Simulation summary

zinc-blende CdS (F-43m); WC; calculated energy band gap 0.87 eV [experimental value: band gap 2.42 eV (sphalerite, 298 K)]
Y2Sc3InN6 (C2/m); PBE0; calculated energy band gap 2.26 eV
LaNb2O8Y (No. 3); DFT-PBEsol; calculated energy band gap 3.36 eV
hcp Li(0001) (No. 194), 7.6 Å thick; rSCAN; calculated energy band gap 0.00 eV [experimental value: bulk Li (bcc, Im-3m): band gap 0 eV (a metal, no gap)]
Al3GaHf8Zr4 (No. 42); DFT (LDA); calculated energy band gap 0.00 eV
Mo2Nb2W (No. 166); optB86b-vdW; calculated energy band gap 0.00 eV
Janus SSeSn; PBE+D3(BJ); calculated energy band gap 0.75 eV [experimental value: SSeSn (alloy, P-3m1): band gap 1.59 eV (nanostructure, diffuse reflectance)]
BaBiNa (No. 189); HSE03; calculated energy band gap 0.81 eV
O4TaY(100) (No. 4), 15.3 Å thick; HSE06@PBE; calculated energy band gap 4.76 eV [experimental value: O4TaY (P2/c): optical gap 5.1 eV (at an unstated temperature, from absorption and luminescence, on a powder)]
C3Si5 (No. 156); DFT-PBEsol; calculated energy band gap 0.00 eV
ordered Al0.5Ga0.5As (No. 156); DFT-PBEsol; calculated energy band gap 0.71 eV
1H-CaAlSi (P-6m2), (11-20) surface, 16.8 Å film; DFT-r2SCAN; calculated energy band gap 0.00 eV [experimental value: bulk CaAlSi (P-6m2): band gap 0 eV (a metal, no gap)]
Mo2Ta2W(100) (No. 12), 13.0 Å thick; DFT-PBEsol; calculated energy band gap 0.00 eV
Hf2S3Se5Zr2, 2D form; DFT-PBEsol; calculated energy band gap 0.60 eV
CHfNNb(11-20) (No. 160), 7.9 Å thick; DFT (LDA); calculated energy band gap 0.00 eV
C14 Be2Cr(10-10), 7.3 Å thick; DFT-PBE (remark: doubtful); calculated energy band gap 0.00 eV
2H-WS2 (P63/mmc); HSE06@PBE; calculated energy band gap 1.47 eV [experimental value: band gap 1.49 eV (scanning tunnelling spectroscopy)]
HfO4Si (No. 65); HSE06@PBE; calculated energy band gap 3.74 eV [experimental value: HfO4Si (amorphous): band gap 6.0 eV]
AlIn3Se4 (P1), sheet, 4 layers; PBE0@PBE; calculated energy band gap 2.67 eV
BiIS(010) (No. 62), 8.3 Å thick; HSE06@PBE; calculated energy band gap 2.88 eV [experimental value: bulk BiIS (Pnma): band gap 1.59 eV]
InSe (No. 160); PBE+D3(BJ); calculated energy band gap 0.31 eV [experimental value: band gap 1.26 eV (γ, single crystal, 300 K, direct)]
ordered Ge0.4Si0.6(001) (No. 12), H-passivated thin film, t = 16.0 Å; HSE06@PBE; calculated energy band gap 1.50 eV
β-Ga2O3 (C2/m), (100) surface, 6.0 Å film; GLLB-SC; calculated energy band gap 4.71 eV [experimental value: bulk Ga2O3 (β, C2/m): optical gap 4.7 eV (single crystal, (100) face, UV transmission)]
Al4B2GaInP8 (No. 6); HSE06@PBE; calculated energy band gap 1.44 eV